Computed values

DFT-PBEsol gives ordered Sc₀.₅Ga₀.₅N (P3m1) an average volume per atom of 13 Å³ per atom.
MACE-MPA-0+D3(BJ) (machine-learned potential) gives Cu8O3S (P-42m) (+1% uniaxial strain along [110]) (remark: doubtful: it relaxed to a cell whose proportions differ from the given one's by over 8%) an average volume per atom of 14 Å³ per atom.
PBE+D3(BJ) gives Au₅HCl₄ (I4/mmm) an average volume per atom of 24 Å³ per atom.
DFT-PBE gives intermetallic CuZn₄ (C2/m) (+1% uniaxial strain along [100]) an average volume per atom of 14 Å³ per atom.
PBEsol+D3(BJ) gives 2H-SnS2 (P-3m1) (+1% biaxial strain in the (0001) plane) an average volume per atom of 21 Å³ per atom.
DFT-PBE gives the titanium lead carbide TiPb₂C₃ (P3m1) an average volume per atom of 17 Å³ per atom.
PET-MAD-S 1.6+D3(BJ) (machine-learned potential) predicts that GaAl4As5 (Cm) (-2% uniaxial strain along [001]) has an average volume per atom of 22 Å³ per atom.
SevenNet-l3i5 (machine-learned potential) gives MnRhGe (P-62m) (-1% uniaxial strain along [1-100]) an average volume per atom of 15 Å³ per atom. Experiment gives unstrained MnRhGe (Ima2) a volume of 14.71 Å³/atom (diffraction).
DFT-PBEsol predicts that the magnesium iron oxide MgFeO₂ (P4/mmm) has an average volume per atom of 10 Å³ per atom.
DFT-r2SCAN gives In₂NP (P-4m2) an average volume per atom of 20 Å³ per atom.
DFT-r2SCAN predicts that σ-Ta2Al (P42/mnm) has an average volume per atom of 17 Å³ per atom.
PET-OMAD-S (machine-learned potential) gives ordered IrGe₀.₅Si₀.₅ (Pmn2₁) (-3% uniaxial strain along [100]) an average volume per atom of 15 Å³ per atom.